First-principles data

Experiment gives PbO (P4/nmm) a volume of 19.67 Å³/atom (182 K, diffraction). With HSE06, we obtain for lead monoxide (#194) an atomic volume of 17 Å³ per atom.

Calculations on AlInTiHf (#99) with TM yield an E_f of -0.3 eV/atom.

With r2SCAN, we obtain for SnHgCs₂Se₄ (#82) an E_f of -0.9 eV/atom.

Calculations on SnLaRbBr₆ (#149) with r²SCAN+SOC yield an E_f of -1.8 eV/atom.

With PBEsol, we obtain for InTi₂LaC (#123) (using the LaTi₂AlC cell parameters) a magnetic moment of 0.1 Bohr magnetons per atom.

With PBEsol, we obtain for niobium sesquioxide (#15) an E_f of -2.4 eV/atom.

With PET-MAD-S 1.6 (machine-learned potential), we obtain for Bi₂NbTa (#25) a B_0 of 124 GPa.

Calculations on SnZn₂SiSbAs₃ (#1) with PBEsol (remark: doubtful: the gap is so narrow that the bands may be inverted) yield an effective mass of electrons of 0.03 m_e.

With LDA, we obtain for Ga₂AlNAs₂ (#44) an atomic volume of 18 Å³ per atom.

Calculations on HfSSe (P-3m1) with r²SCAN+D3(BJ) (remark: without LO-TO splitting) yield a top zone-centre optical mode of 321 cm^-1.

With optB88-vdW, we obtain for AgHTe (P21/m) an atomic volume of 21 Å³ per atom.

With HSE06, we obtain for SnGaAlMgAs₄ (#82) (at p = 3 GPa) a relative volume change of -4.247 %.